Calculated properties

Crystal & Space group & Case & Method & Remark & Volume [Å³/atom] & measured \\
\hline
C$_{14}$H$_4$Te$_{12}$ & #2 & under 1.5 GPa pressure & r2SCAN+D3(BJ) & - & 19 & - \\
Ba$_3$SrNb$_2$O$_9$ (barium strontium niobium oxide) & #164 & - & MACE-MPA-0 (machine-learned potential) & - & 16 & Ba3SrNb2O9 (P63/mmc): volume = 16.33 Å³/atom (diffraction) \\
Ti-Cu compound Ti$_3$Cu & #221 & +1% biaxial strain parallel to (110) & DFT-PBEsol & - & 15 & unstrained Ti3Cu (P4/mmm): volume = 15.53 Å³/atom (diffraction) \\
Mo-Ru-Ni compound Mo$_5$Ru$_3$Ni$_2$ & #8 & under 2.5 GPa pressure & r2SCAN+rVV10 & - & 14 & - \\
Cd$_2$Hg$_3$S$_2$Te$_3$ & #44 & under 6 GPa pressure & GAM & - & 25 & - \\
ordered Sn$_{0.6}$Ge$_{0.4}$ & #44 & uniaxially strained by -0.5% along [001] & DFT-r2SCAN & - & 30 & - \\
CsCl-type SrTe & - & under 3 GPa pressure & DFT (LDA) & - & 30 & - \\
Ta-Mn-Pd compound TaMnPd$_2$ & #139 & - & DFT (LDA) & not the ground state & 14 & - \\
CuSn$_2$Sb$_3$ (copper tin antimonide) & #9 & under 1 GPa pressure & PET-OMat-S (machine-learned potential) & - & 32 & - \\
Co-Pt compound CoPt$_5$ & #65 & - & EAM (force field) & - & 14 & - \\
Ni-Cd compound NiCd$_3$ & #221 & - & DFT (LDA) & - & 16 & - \\
Ba$_2$VO$_3$H & #71 & under 6 GPa pressure & PET-OMat-S (machine-learned potential) & - & 15 & - \\
tetragonal SnTiO$_3$ & - & - & SevenNet-l3i5+D3(BJ) (machine-learned potential) & - & 13 & - \\
Ac2HfN2S2 & I4/mmm & - & DFT-r2SCAN & - & 20 & - \\
C$_4$Cl$_6$Ge$_2$O$_4$Ru & #14 & under 2 GPa pressure & r2SCAN+rVV10 & - & 19 & C4Cl6Ge2O4Ru (P21/c) at ambient pressure: volume = 22.58 Å³/atom (diffraction) \\
Zr$_2$S (zirconium sulfide) & #194 & - & DFT-HSE06 & - & 20 & - \\
Ruddlesden–Popper Li$_2$SrNb$_2$O$_7$ & #139 & +0.5% biaxial strain parallel to (001) & PET-MAD-S 1.6 (machine-learned potential) & - & 12 & unstrained Li2SrNb2O7 (I4/mmm): volume = 11.76 Å³/atom (diffraction) \\
Cd$_3$Zn$_2$Te$_4$Se & #8 & under 1.5 GPa pressure & DFT-HSE06 & - & 30 & - \\
CaCoRuGe$_2$ (calcium cobalt ruthenium germanide) & #5 & - & SevenNet-0 (machine-learned potential) & - & 18 & - \\
C6H5N3OS & P21 & at 2 GPa & rVV10 & - & 9 & C6H5N3OS (P21) at ambient pressure: volume = 10.86 Å³/atom (diffraction) \\
Cd$_3$Zn$_4$SSe$_6$ & #8 & uniaxially strained by +1.5% along [010] & PET-OMat-S (machine-learned potential) & - & 26 & - \\
Pt-Ni compound PtNi$_7$ & #187 & uniaxially strained by +1.5% along [11$\bar{2}$0] & MEAM (force field) & - & 12 & - \\
Y$_2$MnAl$_4$Ge$_2$ (yttrium manganese aluminum germanide) & #139 & - & SevenNet-0 (machine-learned potential) & - & 19 & - \\
Mn-Fe compound Mn$_5$Fe & #65 & - & PET-OMat-S (machine-learned potential) & - & 11 & - \\
SrTa$_2$Sb$_2$O$_{11}$ & #8 & - & SevenNet-0 (machine-learned potential) & - & 16 & - \\
CsCl-type PuS & - & - & SOGGA & - & 19 & PuS (Fm-3m): volume = 21.21 Å³/atom (diffraction) \\
Nb$_2$MoSe$_8$ (niobium molybdenum selenide) & #12 & - & DFT-PBEsol & - & 29 & - \\
Fe-Co-Ni compound Fe$_{10}$CoNi & #2 & - & EAM (force field) & - & 12 & - \\
Co-Pt-Ni compound CoPt$_2$Ni$_5$ & #139 & uniaxially strained by +0.75% along [001] & PET-OMat-S (machine-learned potential) & - & 12 & - \\
Zn8SSe7 & P3m1 & - & DFT-HSE06 & - & 23 & - \\
Co-Pt-Al compound Co$_5$PtAl$_6$ & #65 & - & DFT-r2SCAN & - & 12 & - \\
Hf$_5$TaSiC$_3$ & #156 & - & DFT-PBEsol & - & 16 & - \\